DFT results

1. AuPd in Pmma, (100) facet, 7.0 Å film: MS1 density of states within about 0.2 eV of the Fermi level 0.927 states/eV per atom
2. RhRu5 in C2/m, neutral vacancy on the ruthenium sublattice (V_Ru) (site 5 of 5), 36-atom cell: GGA-PBEsol density of states within about 0.4 eV of the Fermi level 0.939 states/eV per atom
3. ZrHf2Se5S in Cm: rev-vdW-DF2 hole mass (harmonic mean over directions) 0.301 m_e, shear modulus (Hill average) 24.65 GPa, Young's modulus (Hill average) 59.71 GPa, highest zone-centre vibration of the computed cell 287.5 cm⁻¹, energy of mixing from ZrHf2Se6 and ZrHf2S6 in the P-31m structure 1.223 meV/atom, Poisson's ratio (Hill average) 0.211
4. Zr2S in P-3m1, tellurium at the sulfur position (Te_S), 1 in 9: DFT-LDA (remark: doubtful: it includes the strain energy of another functional's geometry) substitution energy 3.63 eV
5. FeGe2 in P42/mnm: TPSSh (remark: doubtful) computed band gap 0.55 eV [expt.: FeGe2 (I4/mcm): band gap = 0 eV (metallic, no gap)]
6. In3Ag5 in Cmmm, gold at the silver position (Au_Ag) (site 1 of 3), 1 in 20: optB88-vdW (remark: doubtful: it includes the strain energy of another functional's geometry) substitution energy -0.21 eV
7. 1T-HfS2 in P-3m1, Sr substituting for Hf, 1 in 9: r²SCAN+rVV10 lattice constant a 3.709 Å, lattice constant c 5.729 Å, mean distance from the doped site to its 6 nearest neighbours 2.828 Å, change in volume per atom 1.675 %
8. cubic Hf3N4 in I-43d, Ni substituting for Hf, 1 in 12: optB88-vdW+U+SOC (remark: doubtful: the moment doesn't fit the electron count, so bands are partly filled on this k-mesh) net spin moment of the cell 1.124 μB, largest spin moment on one atom 1.433 μB, largest orbital moment on one atom, in size 0.116 μB
9. Mn2Fe5Co in P-6m2, (11-20) surface, 6.1 Å film: GGA-PBEsol (remark: doubtful) surface energy 3.42 J/m2
10. AlPtFeHf in F-43m, (110) facet, 4.4 Å film: GGA-PBEsol (remark: doubtful) spin polarisation near the Fermi level -36.23 %
11. Pd2ZrO6 in P-31m, (11-20) facet, 10.2 Å film: AM05 ionization potential 6.36 eV
12. Mg2Sc6CO in Fm-3m, Zn substituting for Mg, 1 in 6: MACE-MPA-0 (machine-learned potential) substitution energy -0.64 eV
13. alpha-gallium oxide in R-3c, copper at the gallium position (Cu_Ga), 1 in 16: LDA+U net spin moment of the cell 2 μB, largest spin moment on one atom 0.892 μB
14. GaZn2Ag in P4/mmm, (110) facet, 7.2 Å film: HISS density of states within about 0.2 eV of the Fermi level 0.253 states/eV per atom
15. NiGeO3 in R-3, (0001) facet, 18.2 Å film: N12 ionization potential 5.18 eV
16. Sc3Pt2In in P4/mmm, (101) surface, 12.6 Å film: r²SCAN+SOC work function 3.78 eV